Calculations on LaScAl2O6 (P-3m1) (uniaxial [11-20] strain of +1%) with WC yield a calculated bandgap of 3.52 eV.

With DFT (r2SCAN), we obtain for monoclinic La2Ti2O7 a static εr of 59.7. In experiments on it, the static permittivity is 47 ((110) layered perovskite, at microwave frequency).

Calculations on Ag2CuSnTe4 (Aem2) with DFT (r2SCAN) yield a density of states within about 0.4 eV of the Fermi energy of 0.468 states/eV per atom and an E − E(I-42m ordering) of -5.488 meV atom⁻¹.

Calculations on wurtz-kesterite Ag2ZnSiS4 with PBEsol+D3 yield a hole effective mass (harmonic mean over directions) of 0.899 m_e.

Calculations on FeAl (Pm-3m) (+1% uniaxial strain along [110]) with HISS yield a calculated bandgap of 0.00 eV. As measured, unstrained FeAl (Pm-3m) has a band gap of 0 eV (metallic, no gap).

Calculations on ordered W0.75Mo0.25O3 (I4mm) ((110) plane strained biaxially by -1%) with GW (G0W0 from r²SCAN) yield a calculated bandgap of 1.13 eV.

With BEEF-vdW, we obtain for La2Cu2Se5 (P42/m) a density of states within about 0.4 eV of the Fermi energy of 0.334 states/eV per atom.

Calculations on Rb2AgBr7 (I4/mmm) with hybrid DFT (HSE06) yield a calculated bandgap of 1.31 eV.

With MS-PBEl, we obtain for cubic InN ([110], [001] shear strain component = +2.25%) a strain energy per atom of 1.711 meV atom⁻¹ and a σ_shear of 1.570 GPa.

With DFT (r2SCAN), we obtain for MgZn5S4Se2 (P3m1) (external pressure of 3 GPa) a calculated minimum direct energy gap of 2.360 eV.

Calculations on Mg3BN3 (P4/mmm) ((100) plane strained biaxially by -0.75%) with DFT (PBEsol) yield a lowest zone-center optical phonon frequency (negative if imaginary) of 143.7 1/cm.

With rVV10, we obtain for C5H9NSe3S (P1) a lowest zone-center optical phonon frequency (negative if imaginary) of 42.08 1/cm.